{"compound": "MnPt5Ga4", "space_group": "P4/mmm", "method": "r2SCAN meta-GGA", "average volume per atom [A^3/atom]": 15}
{"compound": "Ca₂IrInO₆", "space_group": "C2/m, No. 12", "method": "OFR2", "average volume per atom [A^3/atom]": 12}
{"compound": "rhombohedral KNbO₃", "space_group": "R3m, No. 160", "system": "-4.5% biaxial strain in the (11-20) plane", "observed": "unstrained KNbO3 (P4mm): volume = 12.98 Å³/atom (diffraction)", "method": "PET-OMAD-S (machine-learned potential)", "average volume per atom [A^3/atom]": 12}
{"compound": "Sr₃Zn₂Sn₂", "space_group": "Immm, No. 71", "system": "-1.5% biaxial strain in the (001) plane", "method": "DFT (PBEsol)", "average volume per atom [A^3/atom]": 29}
{"compound": "Ni3P", "space_group": "I-4", "system": "-1.2% uniaxial strain along [001]", "observed": "unstrained Ni3P (I-4): volume = 10.98 Å³/atom (diffraction)", "method": "MACE-MPA-0 (machine-learned potential)", "average volume per atom [A^3/atom]": 11}
{"compound": "Pb₄GeS₅", "space_group": "I4, No. 79", "method": "PET-OMAD-S (machine-learned potential)", "average volume per atom [A^3/atom]": 25}
{"compound": "La₃Te₄", "space_group": "I-43d, No. 220", "observed": "volume = 31.88 Å³/atom (diffraction)", "method": "DFT (PBEsol)", "average volume per atom [A^3/atom]": 31}
{"compound": "Cu₂ZnSnO₄", "space_group": "P-1, No. 2", "system": "C2/m order", "method": "r2SCAN meta-GGA", "average volume per atom [A^3/atom]": 13}